{"compound": "L12-ordered Fe3Pt", "observed": "saturation moment per atom = 2.2 μB (Cu3Au (L1_2) type, ordered, extrapolated to 0 K, magnetization)", "method": "r2SCAN+SOC", "net magnetization [Bohr magnetons per atom]": 2.33}
{"compound": "La3AuN3 (lanthanum gold nitride)", "space_group": "No. 123", "system": "+0.75% uniaxial strain along [100]", "method": "DFT-r2SCAN", "lattice constant c [Å]": 9.096, "ρ_calc [g cm⁻³]": 8.394, "mean NN distance [Å]": 2.339, "minimum first-shell coordination distance d_min of N [Å]": 2.091, "longest N bond length in the first coordination shell [Å]": 2.670, "average Poisson strain [%]": -0.196}
{"compound": "Lu3Zn4Si2 (lutetium zinc silicide)", "space_group": "No. 189", "method": "OFR2", "calculated bandgap [eV]": 0.00}
{"compound": "In4NP2As", "space_group": "No. 6", "method": "DFT (LDA)", "remark": "doubtful: it includes the strain energy of another functional's geometry", "E_form [eV atom⁻¹]": -0.11}
{"compound": "NbCoGe (niobium cobalt germanide)", "space_group": "No. 62", "system": "on the lattice of MnCoGe", "method": "DFT-r2SCAN", "density of states within about 0.4 eV of the Fermi energy [states/eV per atom]": 0.591}
{"compound": "chalcopyrite AgAlS2", "space_group": "No. 122", "system": "at 3 GPa", "observed": "AgAlS2 (I-42d) at ambient pressure: volume = 20.80 Å³/atom (diffraction)", "method": "DFT-r2SCAN", "V/N [Å³/atom]": 20.4}
{"compound": "BaSr2O3 (barium strontium oxide)", "space_group": "No. 12", "method": "optPBE-vdW", "remark": "doubtful: it includes the strain energy of another functional's geometry", "energy relative to the Immm ordering [meV per atom]": -1.603}
{"compound": "Mo2IrPt5", "space_group": "Amm2", "method": "DFT-r2SCAN", "cell length a [Å]": 4.586, "cell parameter along the b axis [Å]": 5.500, "lattice constant c [Å]": 9.615, "ρ_calc [g cm⁻³]": 18.62, "mean NN distance [Å]": 2.706, "minimum first-shell coordination distance d_min of Mo [Å]": 2.739}
{"compound": "Fe2NiPtGe8 (iron nickel platinum germanide)", "space_group": "No. 71", "system": "on the lattice of Fe2CoNiGe8", "method": "DFT-r2SCAN", "net magnetization [Bohr magnetons per atom]": 0.17}
{"compound": "In4P2BiSb", "space_group": "No. 25", "method": "DFT (LDA)", "E_form [eV atom⁻¹]": -0.05}
{"compound": "Cs2USe4", "space_group": "I4/mmm", "method": "DFT-HSE06", "calculated bandgap [eV]": 1.00}
{"compound": "AlScPt2Ga2", "space_group": "P-3m1", "system": "on the lattice of MgScPt2Ga2", "method": "DFT-r2SCAN", "density of states within about 0.2 eV of the Fermi energy [states/eV per atom]": 0.392}